{"compound": "1T-platinum disulfide", "system": "in the PtSe₂ lattice", "method": "PBE+D3(BJ)", "elastic modulus C33 [GPa]": 8.04, "elastic modulus C44 [GPa]": 22.23}
{"compound": "ScH₂Cl", "space_group": "P6/mmm, #191", "method": "DFT-PBEsol", "elastic modulus C33 [GPa]": 295.6, "elastic modulus C44 [GPa]": 9.23, "Poisson's ratio (Hill)": 0.300}
{"compound": "AlSrSiH", "space_group": "P3m1, #156", "method": "DFT-PBEsol", "elastic modulus C33 [GPa]": 59.98, "elastic modulus C44 [GPa]": 44.34, "Poisson's ratio (Hill)": 0.189, "isotropic aggregate VP [km/s]": 5.896, "transverse acoustic velocity vT in polycrystalline form [km/s]": 3.651, "Debye temperature from elastic wave velocities [K]": 453.4}
{"compound": "Ga₂InP₃", "space_group": "P3m1, #156", "method": "DFT-PBEsol", "elastic modulus C33 [GPa]": 158.3, "elastic modulus C44 [GPa]": 38.38, "Poisson's ratio (Hill)": 0.261, "HV (empirical estimate) [GPa]": 6.586, "isotropic aggregate VP [km/s]": 5.533, "transverse acoustic velocity vT in polycrystalline form [km/s]": 3.147}
{"compound": "AlScN₂", "space_group": "P4/mmm, #123", "method": "rSCAN", "elastic modulus C33 [GPa]": 414.3, "elastic modulus C44 [GPa]": 219.8}
{"compound": "ZrSiC2", "space_group": "P3m1", "method": "DFT-r2SCAN", "elastic modulus C33 [GPa]": 344.1, "elastic modulus C44 [GPa]": 4.72, "Poisson's ratio (Hill)": 0.398}
{"compound": "AlIn2GaO6", "space_group": "R3", "method": "DFT-PBE", "elastic modulus C33 [GPa]": 261.7, "elastic modulus C44 [GPa]": 67.10, "Poisson's ratio (Hill)": 0.313, "isotropic aggregate VP [km/s]": 6.696, "transverse acoustic velocity vT in polycrystalline form [km/s]": 3.494, "Debye temperature from elastic wave velocities [K]": 519.6}
{"compound": "wurtzite gallium arsenide", "expt.": "GaAs (F-43m): Poisson's ratio 0.24, longitudinal speed of sound 5.15 km/s (acoustic velocity for backward Brillouin scattering), transverse speed of sound 3.35 km/s (single crystal, 300 K, piezoelectrically active shear mode); GaAs (sphalerite, F-43m): Knoop hardness 7.5 GPa (single crystal, 25 g load, varies with orientation)", "method": "PBE+D3(BJ)", "elastic modulus C33 [GPa]": 153.5, "elastic modulus C44 [GPa]": 33.75, "Poisson's ratio (Hill)": 0.245, "HV (empirical estimate) [GPa]": 6.325, "isotropic aggregate VP [km/s]": 4.862, "transverse acoustic velocity vT in polycrystalline form [km/s]": 2.825}
{"compound": "NbSi4C5", "space_group": "I-4m2", "method": "GFN1-xTB (tight binding)", "elastic modulus C33 [GPa]": 275.0, "elastic modulus C44 [GPa]": 94.69}
{"compound": "Sr2HfPbO6", "space_group": "P4/mmm", "method": "DFT-PBEsol", "elastic modulus C33 [GPa]": 297.7, "elastic modulus C44 [GPa]": 61.82}
{"compound": "MoReO₆", "space_group": "P4mm, #99", "method": "DFT-PBE", "elastic modulus C33 [GPa]": 198.6, "elastic modulus C44 [GPa]": 61.54, "Poisson's ratio (Hill)": 0.279, "isotropic aggregate VP [km/s]": 7.262, "transverse acoustic velocity vT in polycrystalline form [km/s]": 4.021, "Debye temperature from elastic wave velocities [K]": 556.6}
{"compound": "thorium diantimonide", "space_group": "P4/nmm, #129", "method": "DFT-PBEsol", "elastic modulus C33 [GPa]": 108.3, "elastic modulus C44 [GPa]": 22.96, "Poisson's ratio (Hill)": 0.325, "isotropic aggregate VP [km/s]": 3.668, "transverse acoustic velocity vT in polycrystalline form [km/s]": 1.869, "Debye temperature from elastic wave velocities [K]": 203.9}
{"compound": "BaNa₂NI", "space_group": "P4/mmm, #123", "method": "DFT-PBEsol", "elastic modulus C33 [GPa]": 82.24, "elastic modulus C44 [GPa]": 18.77}
{"compound": "CaSrSn2O6", "space_group": "P4/mmm", "method": "DFT (LDA)", "elastic modulus C33 [GPa]": 345.6, "elastic modulus C44 [GPa]": 73.27, "Poisson's ratio (Hill)": 0.273, "isotropic aggregate VP [km/s]": 7.068, "transverse acoustic velocity vT in polycrystalline form [km/s]": 3.947, "Debye temperature from elastic wave velocities [K]": 559.4}
{"compound": "scheelite-type zirconium germanate", "method": "DFT-r2SCAN", "elastic modulus C33 [GPa]": 321.0, "elastic modulus C44 [GPa]": 80.14}
{"compound": "tetragonal titanium hydride", "method": "DFT-PBE", "elastic modulus C33 [GPa]": 160.0, "elastic modulus C44 [GPa]": 16.53, "Poisson's ratio (Hill)": 0.427, "isotropic aggregate VP [km/s]": 6.634, "transverse acoustic velocity vT in polycrystalline form [km/s]": 2.366, "Debye temperature from elastic wave velocities [K]": 414.7}
{"compound": "GaB₂PAs₂", "space_group": "P3m1, #156", "method": "DFT-PBEsol", "elastic modulus C33 [GPa]": 262.9, "elastic modulus C44 [GPa]": 59.06, "Poisson's ratio (Hill)": 0.252, "HV (empirical estimate) [GPa]": 9.743, "isotropic aggregate VP [km/s]": 6.341, "transverse acoustic velocity vT in polycrystalline form [km/s]": 3.653}
{"compound": "wurtzite aluminum phosphide", "space_group": "P6₃mc, #186", "expt.": "AlP (F-43m): microindentation hardness 5.5 GPa", "method": "DFT-PBE", "elastic modulus C33 [GPa]": 168.9, "elastic modulus C44 [GPa]": 37.59, "Poisson's ratio (Hill)": 0.267, "HV (empirical estimate) [GPa]": 6.892, "isotropic aggregate VP [km/s]": 7.891, "transverse acoustic velocity vT in polycrystalline form [km/s]": 4.448}
{"compound": "CsRbPtCl3Br3", "space_group": "R3m", "method": "DFT-r2SCAN", "elastic modulus C33 [GPa]": 24.33, "elastic modulus C44 [GPa]": 6.52}
{"compound": "2H-tungsten diselenide", "expt.": "WSe2 (2H, P63/mmc): C33 52.1 GPa (few layers, 300 K, Raman spectroscopy with linear chain analysis), C44 18.6 GPa (few layers, 300 K, Raman spectroscopy with linear chain analysis)", "method": "r2SCAN+rVV10", "elastic modulus C33 [GPa]": 48.27, "elastic modulus C44 [GPa]": 15.87, "Poisson's ratio (Hill)": 0.208}
{"compound": "t-selenium", "expt.": "C33 83.6 GPa (at room temperature, on a single crystal), C44 18.3 GPa (single crystal), Poisson's ratio 0.27, longitudinal speed of sound 3350 m/s (293 K), Debye temperature 151.7 K (0 to 4.5 K, calorimetric); Se (amorphous): transverse speed of sound 0.96 km/s (290 K)", "method": "DFT-r2SCAN", "remark": "doubtful: it relaxed to a cell whose proportions differ from the given one's by over 8%", "elastic modulus C33 [GPa]": 81.19, "elastic modulus C44 [GPa]": 14.26, "Poisson's ratio (Hill)": 0.270, "isotropic aggregate VP [km/s]": 2.336, "transverse acoustic velocity vT in polycrystalline form [km/s]": 1.311, "Debye temperature from elastic wave velocities [K]": 141.4}
{"compound": "ZrHfCs₄I₁₂", "space_group": "R3̄m, #166", "method": "DFT-PBEsol", "elastic modulus C33 [GPa]": 21.35, "elastic modulus C44 [GPa]": 5.30, "Poisson's ratio (Hill)": 0.269, "isotropic aggregate VP [km/s]": 1.943, "transverse acoustic velocity vT in polycrystalline form [km/s]": 1.092, "Debye temperature from elastic wave velocities [K]": 103.6}
{"compound": "TiSSe", "space_group": "P-3m1", "system": "at 2 GPa", "method": "rev-vdW-DF2", "elastic modulus C33 [GPa]": 79.50, "elastic modulus C44 [GPa]": 25.81}
{"compound": "CdI2-type tin diselenide", "method": "PBE+D3(BJ)", "elastic modulus C33 [GPa]": 30.83, "elastic modulus C44 [GPa]": 10.75, "Poisson's ratio (Hill)": 0.260}
{"compound": "tetragonal YOCl", "space_group": "P4/nmm", "system": "on the lattice of PrOCl", "method": "DFT-PBEsol", "elastic modulus C33 [GPa]": 21.16, "elastic modulus C44 [GPa]": 11.96, "Poisson's ratio (Hill)": 0.282, "isotropic aggregate VP [km/s]": 3.459, "transverse acoustic velocity vT in polycrystalline form [km/s]": 1.905, "Debye temperature from elastic wave velocities [K]": 242.3}
{"compound": "Cu2GaAlO4", "space_group": "P-3m1", "method": "DFT-PBE", "elastic modulus C33 [GPa]": 485.6, "elastic modulus C44 [GPa]": 33.80, "Poisson's ratio (Hill)": 0.313, "isotropic aggregate VP [km/s]": 6.727, "transverse acoustic velocity vT in polycrystalline form [km/s]": 3.509, "Debye temperature from elastic wave velocities [K]": 528.2}
{"compound": "hexagonal barium bromide", "space_group": "P6̄2m, #189", "method": "DFT-PBEsol", "elastic modulus C33 [GPa]": 43.90, "elastic modulus C44 [GPa]": 15.50}
{"compound": "GaInCu₂O₄", "space_group": "P3̄m1, #164", "method": "DFT-PBEsol", "elastic modulus C33 [GPa]": 414.2, "elastic modulus C44 [GPa]": 22.61}
{"compound": "PtRb₂H₄", "space_group": "I4/mmm, #139", "method": "DFT-PBEsol", "elastic modulus C33 [GPa]": 32.40, "elastic modulus C44 [GPa]": 7.67, "Poisson's ratio (Hill)": 0.305, "isotropic aggregate VP [km/s]": 2.408, "transverse acoustic velocity vT in polycrystalline form [km/s]": 1.277, "Debye temperature from elastic wave velocities [K]": 156.0}
{"compound": "Ca₂BaPAs", "space_group": "P4mm, #99", "method": "DFT-PBE", "elastic modulus C33 [GPa]": 39.27, "elastic modulus C44 [GPa]": 3.85, "Poisson's ratio (Hill)": 0.350, "isotropic aggregate VP [km/s]": 3.710, "transverse acoustic velocity vT in polycrystalline form [km/s]": 1.782, "Debye temperature from elastic wave velocities [K]": 179.4}
{"compound": "wurtzite cadmium telluride", "expt.": "CdTe (F-43m): longitudinal speed of sound 3.08 km/s, Debye temperature 158 K; CdTe (zincblende, F-43m): Poisson's ratio 0.41, transverse speed of sound 1.7 km/s (300 K)", "method": "PBE+D3", "elastic modulus C33 [GPa]": 65.94, "elastic modulus C44 [GPa]": 9.94, "Poisson's ratio (Hill)": 0.365, "isotropic aggregate VP [km/s]": 3.115, "transverse acoustic velocity vT in polycrystalline form [km/s]": 1.438, "Debye temperature from elastic wave velocities [K]": 147.3}
{"compound": "4H-silicon", "expt.": "Si (Fd-3m): microindentation hardness 1150 kgf/mm², longitudinal speed of sound 9.1 km/s, transverse speed of sound 5.32 km/s (298 K, quasi-isotropic); Si (amorphous): Poisson's ratio 0.22 (298 K)", "method": "DFT-PBEsol", "elastic modulus C33 [GPa]": 201.9, "elastic modulus C44 [GPa]": 50.52, "Poisson's ratio (Hill)": 0.234, "HV (empirical estimate) [GPa]": 9.183, "isotropic aggregate VP [km/s]": 8.674, "transverse acoustic velocity vT in polycrystalline form [km/s]": 5.114}